Hf2CN (space group I41/amd) / r2SCAN / atomic volume 12.1 Å³ per atom
AcBC2N2 (space group R-3m) / r2SCAN / atomic volume 13.4 Å³ per atom
As2BaIr2 (space group I4/mmm) / r2SCAN / bulk elastic modulus 96 GPa
Br2Cl2LiLu (space group P2/c) / r2SCAN+rVV10 / volumetric mass density 4.43 g cm⁻³ / decomposition energy (negative if stable) 26 meV/atom / cohesive energy per atom 4.15 eV atom⁻¹
HfS2Se4Zr2 (space group P3m1) / r2SCAN+rVV10 / magnetic moment 0.00 μB/atom
K2PbO3 (potassium plumbate) (space group P6_3/mcm) / DD-r2SCANH with spin-orbit coupling / excess of the smallest direct bandgap over the fundamental bandgap at the DD-r2SCANH level 0.11 eV
NaV3O6 (space group Cmcm) / r2SCAN+U (remark: the magnetic order is undecided) / maximum on-site magnetic moment 1.40 μ_B / spontaneous magnetization 0.37 T / energetic preference for ferromagnetism over the lowest-lying alternative ordering 0.0 meV per magnetic atom
EuMg (space group Pm-3m) / PBE / G-modulus 17 GPa / elastic modulus 41 GPa
AlNa3P2 (space group Ibam) / r2SCAN+rVV10 / atomic volume 22.0 Å³ per atom [experiment: volume = 22.63 Å³/atom (diffraction)]
P2Se6Sn (space group R3) / an optimally tuned hybrid (PBE-based, with a spin-orbit correction) / theoretical lowest direct band gap minus fundamental band gap from the optimally tuned hybrid 0.15 eV
KN2Ta (space group I-42d) / HSE06 / theoretical E_gap 3.68 eV [experiment: KN2Ta (Pbca): band gap = 2.5 eV (powder, diffuse reflectance)]
Cl6Rb2W (space group I4/mmm) / r2SCAN+rVV10 / formation energy -1.73 eV atom⁻¹ [experiment: Cl6Rb2W (Fm-3m): formation enthalpy = -1429 kJ/mol, or -1.646 eV/atom (single crystal, 298 K)]